{"formula": "CoPd", "sg": "R-3m", "case": "at a pressure of 6 GPa", "xc": "DFT-LDA", "density of states within about 0.2 eV of the Fermi energy [states/eV per atom]": 1.056, "Fermi velocity averaged over the Fermi surface [10⁵ m/s]": 3.668, "spin polarisation of the electronic states near the Fermi level [%]": -72.74, "maximum local spin moment [Bohr magnetons]": 1.897, "experimental value": "CoPd (alloy, Fm-3m) at ambient pressure: ordered moment 2 μB (for Co, neutron diffuse scattering)"}
{"formula": "HgZnS2", "sg": "P3m1", "xc": "DFT (PBEsol)", "remark": "without LO-TO splitting", "highest Γ-point phonon frequency [1/cm]": 327}
{"formula": "In2TeS", "sg": "Fmmm", "case": "ε_biax = +1% in the (001) plane", "xc": "r2SCAN meta-GGA", "energy relative to the unstrained structure [meV atom⁻¹]": 0.966, "average in-plane stress (tensile positive) [GPa]": 0.538}
{"formula": "rhombohedral LaGaO3", "case": "ε_biax = +1.5% in the (0001) plane", "xc": "PET-OMAD-S (machine-learned potential)", "cell volume per atom [Å^3/atom]": 12.2, "experimental value": "unstrained LaGaO3 (R-3c): volume 11.91 Å³/atom (diffraction)"}
{"formula": "Y3Sc3GaN7", "sg": "R3m", "xc": "DFT (PBE)", "formation energy per atom [eV per atom]": -1.50}
{"formula": "Zr5HfN6", "sg": "Pmmm", "xc": "PET-OMat-S (machine-learned potential)", "shear modulus (VRH average) [GPa]": 129.3, "Young's modulus E in the Hill approximation [GPa]": 328.7, "VRH Poisson's ratio": 0.271, "longitudinal acoustic velocity (polycrystalline average) [km/s]": 7.065, "shear sound speed (polycrystalline) [km/s]": 3.959, "Debye temperature ΘD from the average sound velocity [K]": 572.1}
{"formula": "Pt3S2Se4", "sg": "P-3m1", "case": "-1.5% uniaxial strain parallel to [11-20]", "xc": "optB88-vdW", "remark": "doubtful", "density of states within about 0.2 eV of the Fermi energy [states/eV per atom]": 0.157}
{"formula": "MnN2O6", "sg": "Pa-3", "case": "-1% uniaxial strain parallel to [111]", "xc": "DFT (PBEsol)", "cell volume per atom [Å^3/atom]": 12.3, "experimental value": "unstrained MnN2O6 (Pa-3): volume 11.85 Å³/atom (diffraction)"}
{"formula": "CaB6", "sg": "Pm-3m", "case": "-0.75% uniaxial strain parallel to [001]", "xc": "DFT-LDA", "cell volume per atom [Å^3/atom]": 9.7, "experimental value": "unstrained CaB6 (Pm-3m): volume 10.17 Å³/atom (diffraction)"}
{"formula": "Bi5AsSe3Te3", "sg": "P3m1", "case": "ε_biax = +1% in the (0001) plane", "xc": "PBE+D3(BJ)", "out-of-plane strain normal to (0001) [%]": -1.165}
{"formula": "TaNb2N3", "sg": "P-3m1", "xc": "revPBE", "density of states within about 0.2 eV of the Fermi energy [states/eV per atom]": 0.453}
{"formula": "CoPd3Ge2Si2", "sg": "Pm", "case": "at a pressure of 3 GPa", "xc": "optB88-vdW", "density of states within about 0.2 eV of the Fermi energy [states/eV per atom]": 0.307}
{"formula": "Li2AuCl3", "sg": "P-3m1", "xc": "PET-OMAD-S (machine-learned potential)", "formation energy per atom [eV per atom]": -1.12}
{"formula": "MgFe3O2F6", "sg": "P2_1/c", "xc": "PBE+U", "maximum local spin moment [Bohr magnetons]": 4.290}
{"formula": "Ti3HfCN3", "sg": "R3m", "case": "ε_biax = +1.5% in the (0001) plane", "xc": "r2SCAN meta-GGA", "lattice constant a [Å]": 3.119, "cell length c [Å]": 29.72, "theoretical density [g/cm3]": 7.485, "average nearest-neighbor distance ⟨dNN⟩ [Å]": 2.168, "minimum first-shell distance around N [Å]": 2.138, "maximum distance from N to its first-shell neighbors [Å]": 2.226}
{"formula": "VWSe4", "case": "sheet, in-plane strain: +4%, biaxial", "xc": "DFT (PBEsol)", "net magnetic moment μ [μB per atom]": 0.00}
{"formula": "In2SbP", "sg": "P4mm", "xc": "LDA+SOC", "Fermi velocity averaged over the Fermi surface [10⁵ m/s]": 4.907}
{"formula": "SrMgFeF6", "sg": "P-31c", "xc": "PBE+U", "formation energy per atom [eV per atom]": -3.56}
{"formula": "TiNbN2", "sg": "C2/m", "case": "ε_biax = -3% in the (001) plane", "xc": "MACE-MPA-0 (machine-learned potential)", "cell volume per atom [Å^3/atom]": 9.9}
{"formula": "Zr3HfO8", "sg": "Amm2", "case": "ε_biax = -0.75% in the (001) plane", "xc": "MACE-MPA-0+D3(BJ) (machine-learned potential)", "cell volume per atom [Å^3/atom]": 11.3}
{"formula": "Rb4SrNi3F12", "sg": "R-3m", "xc": "PBE+U", "net magnetic moment μ [μB per atom]": 0.30}
{"formula": "HfTe2", "case": "sheet", "xc": "DFT (PBEsol)", "density of states within about 0.2 eV of the Fermi energy [states/eV per atom]": 0.245}
{"formula": "BiSbS3", "sg": "C2", "case": "ε_biax = +2% in the (001) plane", "xc": "optB88-vdW", "harmonic average of the effective mass of holes over crystal directions [m_0]": 0.696}
{"formula": "TiFeO3", "sg": "R3c", "xc": "TPSS", "maximum local spin moment [Bohr magnetons]": 3.444, "experimental value": "TiFeO3 (ilmenite, R-3): ordered moment 4 μB (for Fe)"}